DFT results

When Pb3SnSe4 [C2/m, #12] is calculated with HISS, the volume per atom is 28.6 Å³ per atom.
When LaYMo2N6 [Pm] (+2.4% uniaxial strain along [001]) is calculated with r²SCAN, the volume per atom is 16.3 Å³ per atom.
When Ti3TaSn2 [P-3m1, #164] is calculated with r2SCAN+SOC, the volume per atom is 18.1 Å³ per atom.
We ran PET-OMAD-S (machine-learned potential) on MoPt2-type VPt2 ((010) in-plane biaxial strain of -2.25%) and found that its volume per atom is 13.9 Å³ per atom. Experiment gives unstrained VPt2 (Immm) a volume of 14.39 Å³/atom (diffraction).